FeNiSi₄ (R-3m) | MACE-MPA-0 (machine-learned potential) | elastic constant C44: 33.55 GPa | Poisson's ratio (Hill average): 0.369 | longitudinal speed of sound in a polycrystal: 6.579 km/s | transverse speed of sound in a polycrystal: 2.999 km/s | elastic Debye temperature: 424.6 K
AlAs₂Ga (P4/mmm) | PET-OMat-S (machine-learned potential) | elastic constant C44: 20.73 GPa | Poisson's ratio (Hill average): 0.312 | longitudinal speed of sound in a polycrystal: 4.712 km/s | transverse speed of sound in a polycrystal: 2.461 km/s | elastic Debye temperature: 306.7 K
Co₉MoTaTi (P4mm) | SevenNet-0 (machine-learned potential) | elastic constant C44: 83.74 GPa | Poisson's ratio (Hill average): 0.370 | longitudinal speed of sound in a polycrystal: 5.334 km/s | transverse speed of sound in a polycrystal: 2.421 km/s | elastic Debye temperature: 356.9 K
NV (Fm-3m) | DFT-PBE | elastic constant C44: 126.6 GPa | Poisson's ratio (Hill average): 0.284 | longitudinal speed of sound in a polycrystal: 9.232 km/s | transverse speed of sound in a polycrystal: 5.072 km/s | elastic Debye temperature: 817.4 K; vs expt.: Debye temperature = 527 K (NaCl type, 298 K, diffraction, X-ray Debye-Waller factors); NV (Fm-3m): C44 = 133 GPa (film, line-focus acoustic microscopy), Poisson's ratio = 0.256 (film, VRH average of measured elastic constants)
CaO₉Ru₃Sr₂ (P4/mmm) | SevenNet-l3i5 (machine-learned potential) | elastic constant C44: 50.52 GPa | Poisson's ratio (Hill average): 0.345 | longitudinal speed of sound in a polycrystal: 6.142 km/s | transverse speed of sound in a polycrystal: 2.987 km/s | elastic Debye temperature: 430.9 K
C₆MoTa₂V₃ (P3m1) | PET-OMAD-S (machine-learned potential) | elastic constant C44: 200.5 GPa
BiScSe₂Te (R3m) | PET-OMat-S+D3(BJ) (machine-learned potential) | elastic constant C44: 31.00 GPa | Poisson's ratio (Hill average): 0.256
C₄Mo₃Si₂Ta₃ (P3m1) | PET-OMat-S (machine-learned potential) | elastic constant C44: 173.9 GPa
Pb (Fm-3m) | DFT-PBEsol | elastic constant C44: 19.95 GPa; vs expt.: C44 = 14.9 GPa (single crystal, 298 K, adiabatic)
In₂NSb (P-4m2) | PET-MAD-S 1.6 (machine-learned potential) | elastic constant C44: 25.09 GPa | Poisson's ratio (Hill average): 0.377 | longitudinal speed of sound in a polycrystal: 3.892 km/s | transverse speed of sound in a polycrystal: 1.732 km/s | elastic Debye temperature: 202.2 K
B₄N₃P (P-6m2) | MACE-MPA-0+D3(BJ) (machine-learned potential) | elastic constant C44: 5.92 GPa
C₂HfW (P4/mmm), same cell size and shape as HfTiC₂ | PET-OMAD-S (machine-learned potential) | elastic constant C44: 111.9 GPa | Poisson's ratio (Hill average): 0.279 | longitudinal speed of sound in a polycrystal: 5.795 km/s | transverse speed of sound in a polycrystal: 3.207 km/s | elastic Debye temperature: 475.7 K